Simulation summary

* calcium metaniobate (CaNb2O6) (space group C2/m, No. 12): DFT-r2SCAN E_form -3.11 eV/atom; vs experimental value: CaNb2O6 (Pbcn): formation enthalpy = -2664 kJ/mol (powder, 298.15 K)
* YMg0.733Au0.267 (space group Pm-3m), random alloy: DFT-r2SCAN E_form -0.32 eV/atom
* Mg2Ge0.971C0.029 (space group Fm-3m, No. 225), configurationally random alloy: DFT-r2SCAN E_form -0.33 eV/atom
* HgGa4As4Se (space group R3m, No. 160): r2SCAN+rVV10 E_form -0.40 eV/atom
* ZnSi0.25Ge0.75N2 (space group Pna21, No. 33), configurationally random alloy: DFT-r2SCAN E_form -0.49 eV/atom
* MnF5 (space group P21, No. 4): r2SCAN+rVV10 E_form -2.18 eV/atom
* Li3Ta12O31 (space group Pm, No. 6): DFT-r2SCAN E_form -2.98 eV/atom
* zeta-niobia: DFT-r2SCAN E_form -2.89 eV/atom; vs experimental value: Nb2O5 (phase not stated): formation enthalpy = -454 kcal/mol (298 K)
* ordered Hf0.5Ti0.5N (space group I41/amd, No. 141): DFT-r2SCAN E_form -1.89 eV/atom
* Nb0.25Y0.75B2 (space group P6/mmm), random alloy: DFT-r2SCAN E_form -0.68 eV/atom
* YUSe4 (space group C2/m, No. 12): r2SCAN+rVV10 E_form -1.63 eV/atom
* SrNb0.75Ti0.25O3 (space group Pm-3m), random alloy: DFT-r2SCAN E_form -3.20 eV/atom
* Ba2MgGa (space group R3m, No. 160): r2SCAN+rVV10 E_form -0.23 eV/atom
* Pb0.629Cd0.371Te (space group Fm-3m, No. 225), configurationally random alloy: r2SCAN+rVV10 (remark: The semilocal gap was 0.11 eV narrower at other k-points than at the end members' valleys, so the gap is too wide by about that) E_form -0.45 eV/atom
* MgHgCd2S4 (space group I-42m, No. 121): r2SCAN+rVV10 E_form -0.85 eV/atom
* Mn0.5Co0.5B (space group Pnma, No. 62), configurationally random alloy: DFT-r2SCAN E_form -0.33 eV/atom